## ordered PtTeSe₁.₅S₂.₅ (space group P1, no. 1)
r2SCAN+rVV10 results
density: 6.292 g/cm³
mean distance to the nearest neighbour: 2.479 Å
lattice constant a: 6.165 Å
lattice constant b: 7.409 Å
lattice constant c: 7.411 Å
mean distance from Se to its 3 nearest neighbours: 2.647 Å

## MgPb4S5 (space group Immm), neutral S vacancy (site 3 of 3), 30-atom cell, from the pure elements
rVV10 results
remark: doubtful: it includes the strain energy of another functional's geometry
formation energy: 2.12 eV

## (110)-oriented LaPt₂SnP surface (space group P4/nmm, no. 129), 6.7 Å film
PET-OMat-S (machine-learned potential) results
surface energy: 0.84 J/m²

## Sr3Cu2Sn4 (space group C2/m)
BEEF-vdW results
calculated band gap: 0.00 eV

## SrV2O6 (space group C2/m)
r2SCAN meta-GGA results
volume: 13.0 Å³ per atom
observed: SrV2O6 (Pnma): volume 12.49 Å³/atom (diffraction)

## powellite (calcium molybdate)
r2SCAN meta-GGA results
volume: 13.0 Å³ per atom
observed: volume 12.98 Å³/atom (diffraction)

## K₃InBr₄ (space group I4/mmm, no. 139)
GGA-PBEsol results
elastic Debye temperature: 155.2 K

## Cs₄HClBr₂ (space group P2/m, no. 10), Te(Cl), 1 in 4
r2SCAN+D4 results
remark: doubtful: it includes the strain energy of another functional's geometry
substitution energy: 3.71 eV

## YMnPdSi2 (space group I-4m2), (100) surface, 4.0 Å film
PET-OMat-S (machine-learned potential) results
surface energy: 1.54 J/m²

## Ca₂RuAgO₆ (space group R3, no. 146), V(Ag) (q = 0), 40-atom cell, from the pure elements
vdW-DF-cx results
remark: doubtful: it includes the strain energy of another functional's geometry
formation energy: 1.37 eV

## HgVO₃ (space group P1̄, no. 2), ultrathin sheet, 1 layer
r2SCAN+D3(BJ) results
cleavage energy: 0.83 J/m²

## (100)-oriented LaAgOSe surface (space group P4/nmm, no. 129), 8.2 Å film
HSE06 hybrid DFT results
calculated smallest direct gap: 1.811 eV